Calculated properties

Q: What does GGA-PBEsol give for an atomically thin sheet of Pb₂SSe (in-plane strain: +0.5%, biaxial)?
A: The electron affinity is 3.04 eV.

Q: What does r²SCAN give for Cu₂Cd₂N (P4/mmm) (at 1.5 GPa)?
A: The volume per atom is 15.3 Å³/atom.

Task: estimate the PBE+D3 result for RbAsF₆ (R3̄) (-2.4% strain along [0001], no Poisson relaxation) (remark: doubtful: this method may have relaxed the cell to another structure than the given one).
Answer: average electron effective mass 1.05 m_0

Task: estimate the r²SCAN result for 2H-GaAs (-2.25% strain along [112̄0], no Poisson relaxation).
Answer: hole effective mass (harmonic mean over directions) 0.154 m_0, strain energy Es 5.414 meV atom⁻¹ and longitudinal stress in uniaxial tension (+) or compression (−) -3.415 GPa
Experimentally, unstrained GaAs (F-43m) has a hole mass of 0.5 m_e (298 K).

Q: What does GGA-PBE give for InH3 (Pm-3m)?
A: The volume per atom is 14.4 Å³/atom.

Task: estimate the GGA-PBE result for Pb₂ZrRuO₆ (R3m).
Answer: density of electronic states g(E) within roughly 0.2 eV on either side of the Fermi level 0.296 states/eV per atom and spin polarisation in the vicinity of the Fermi level -96.62 %

Task: estimate the GGA-PBE result for tetragonal perovskite PbTiO₃ ((110)-plane biaxial strain: -2%) (remark: doubtful: it relaxed to a cell whose proportions differ from the given one's by over 8%).
Answer: average electron effective mass 0.90 m_0

Task: estimate the PBE+D3(BJ) result for HfPtSe4 (P2/m) (+0.8% biaxial strain in the (100) plane) (remark: doubtful: the gap is so narrow that the bands may be crossed or inverted).
Answer: calculated band gap 0.03 eV

Q: What does GGA-PBE give for hexagonal InGaO₃ (uniaxial strain ∥ [0001]: +1.5%)?
A: The volume per atom is 12.2 Å³/atom.
In experiments on unstrained InGaO3 (P63/mmc), the volume is 11.42 Å³/atom (diffraction).

Q: What does MACE-MPA-0 (machine-learned potential) give for Sn₂ZrTiO₆ (R3m) (remark: without LO-TO splitting)?
A: The ω_max(Γ) is 729 1/cm.

Task: estimate the PBE+D3(BJ) result for Sn₂S₂SeTe (P3m1) (P3m1 ordering, 30% unlike pairs).
Answer: density of electronic states g(E) within roughly 0.4 eV on either side of the Fermi level 0.255 states/eV per atom and total energy minus that of the P3m1 configuration in which 40% of pairs are unlike 1.472 meV atom⁻¹

Q: What does GGA-PBEsol give for ZrWAlC (P-6m2) (at 8 GPa)?
A: The calculated band gap is 0.00 eV.

Task: estimate the GGA-PBEsol result for Pb₂FeTaO₆ (P4/mmm) (remark: not the ground state).
Answer: total magnetic moment per atom 0.41 μ_B/atom

Task: estimate the SevenNet-l3i5 (machine-learned potential) result for HgSnSiO (R3m).
Answer: incompressibility 51 GPa

Q: What does GGA-PBEsol give for Hg₂SeTe (P3m1) (uniaxial strain ∥ [112̄0]: +2%)?
A: The cell length a is 4.456 Å, the c is 7.292 Å, the volumetric mass density is 7.929 g/cc, the average distance from each atom to its closest neighbor is 2.698 Å, the shortest Hg–neighbor distance in the first coordination shell is 2.658 Å and the longest center-to-vertex distance in the Hg coordination polyhedron is 2.825 Å.

Q: What does GW (G0W0@PBE) give for Ga₂SeS (Pmn2₁)?
A: The calculated band gap is 2.51 eV.

Task: estimate the SevenNet-0 (machine-learned potential) result for Mg₃Bi₂ (Pn3̄m).
Answer: lowest Γ-point phonon frequency excluding acoustic modes (imaginary reported as negative) -50.14 1/cm

Task: estimate the PET-OMAD-S (machine-learned potential) result for KLaTi₂O₆ (Amm2) ((001)-plane biaxial strain: +1%).
Answer: lowest Γ-point phonon frequency excluding acoustic modes (imaginary reported as negative) -107.5 1/cm

Task: estimate the GGA-PBEsol result for Ag₄CuNiIn₂ (Pmm2).
Answer: density of electronic states g(E) within roughly 0.2 eV on either side of the Fermi level 0.405 states/eV per atom

Q: What does r²SCAN+rVV10 give for trigonal Se (P3221) (-2.25% uniaxial strain along [11-20]) (remark: doubtful: it relaxed to a cell whose proportions differ from the given one's by over 8%)?
A: The hole effective mass (harmonic mean over directions) is 0.363 m_0, the strain energy Es is 0.627 meV atom⁻¹ and the longitudinal stress in uniaxial tension (+) or compression (−) is -0.300 GPa.
In the lab, unstrained Se (trigonal, P3121) shows a hole mass of 1.4 m_e (density-of-states).

Task: estimate the GGA-PBE result for Y3LuO6 (R3).
Answer: volume per atom 14.5 Å³/atom

Q: What does rSCAN give for an atomically thin sheet of VOCl?
A: The total magnetic moment per atom is 0.67 μ_B/atom.

Task: estimate the GW (G0W0@PBE) result for Al₃GaS₆ (R3) (uniaxial strain ∥ [0001]: +0.75%).
Answer: calculated band gap 2.75 eV

Task: estimate the LDA result for TiGe₃O₈ (Immm) (remark: doubtful).
Answer: average electron effective mass 1.07 m_0